Computed values

Within rev-vdW-DF2, tetragonal Pt₂Si is found to have a formation energy per atom of -0.67 eV per atom. In the lab, it shows a formation enthalpy of -190 kJ/mol (298.15 K, calorimetry).
WN (space group Pm-3m) was studied in r2SCAN+rVV10 on rescaled r2SCAN geometries, where its formation energy per atom equals -0.51 eV per atom. As measured, WN (δ, WC-type, P-6m2) has a formation enthalpy of -24.5 kJ/mol (298 K).
Sc₅Si₃ (space group P6₃/mcm) was studied in rev-vdW-DF2, where its formation energy per atom equals -0.79 eV per atom. Experiment gives it a formation enthalpy of -719.1 kJ/mol (solute-solvent drop calorimetry at 1473 K).
PdP₂ (space group C2/c) was studied in optB88-vdW//rev-vdW-DF2 (remark: not checked against measurements; counts from a falsely ferromagnetic state of an element), where its formation energy per atom (from solid Pd and black phosphorus) equals -0.43 eV per atom.
alpha-B2O3 (space group P3121) was studied in RPBE//rev-vdW-DF2 (remark: not checked against measurements; has imaginary modes), where its formation energy per atom (from α-boron and O₂ gas) equals -2.22 eV per atom.
Within rev-vdW-DF2, monoclinic CuF₂ (space group P2₁/c) (remark: not checked against measurements; open d shells are described poorly without a U) is found to have a formation energy per atom of -1.59 eV per atom. In the lab, it shows a formation enthalpy of -540 kJ/mol, or -1.87 eV/atom (298 K).
Within rev-vdW-DF2, Ir₂Al₉ (space group P2₁/c) is found to have a formation energy per atom of -0.52 eV per atom.
NbI₃ (space group P6₃/mcm) was studied in rev-vdW-DF2 (remark: not checked against measurements; has imaginary modes; open d shells are described poorly without a U), where its formation energy per atom (from solid Nb and I₂ gas) equals -0.74 eV per atom.